First-principles data

Compound; Space group; Functional; Result; experiment
CuBe; Pm-3m; r2SCAN+rVV10; "G-modulus 82 GPa; E 210 GPa"; -
GeTe (germanium(II) telluride); P6_3mc; r2SCAN+rVV10; cell volume per atom 28.4 Å3/atom; GeTe (Fm-3m): volume 27.16 Å³/atom (diffraction)
δ-tungstia; -; hybrid DFT (HSE06); "computed smallest direct gap 2.99 eV; bandgap calculated with spin–orbit coupling (SOC) 2.96 eV"; band gap 2.6 eV (δ (triclinic), before transition to ε phase near -40 C)
HgZn2Sb3; P21/c; AMSET without the carriers' screening of phonons (r2SCAN's bands fitted to HSE06's, with spin-orbit coupling); "p-type carrier mobility at 600 K computed with AMSET 64 cm2/V·s; AMSET-calculated p-type power factor maximized over carrier concentration at 600 K 39.0 μW/(cm K²); AMSET thermopower at 600 K for 10¹⁹ cm⁻³ hole doping 405 uV/K; figure of merit zT at 600 K and optimal hole doping, using an assumed value of κ_l 1.39; second-best-axis μ_p at 600 K computed with AMSET 49 cm2/V·s; 1/τ_POP (holes, pure crystal, 600 K) 38.9 per ps"; -